Computed values

Crystal	Space group	System	Functional	Result	experiment
Sn3Pt2	P63/mmc	-	r2SCAN	volume 21.6 Å³/atom	volume 21.08 Å³/atom (diffraction)
MnZn3S4	I-42m	-	r²SCAN+rVV10	largest atomic moment 4.17 μB; magnetisation 0.00 T; lead of parallel spins over the best other order -7 meV per magnetic atom	-
ordered Mg0.25Hg0.5Cd0.25Te	I-42m	(1 1 0) slab	r2SCAN	surface energy 0.23 J/m2	-
ScAgBa2O4	P4/mmm	-	HSE06, on the structure from r²SCAN	electronic permittivity in HSE06 4.12	-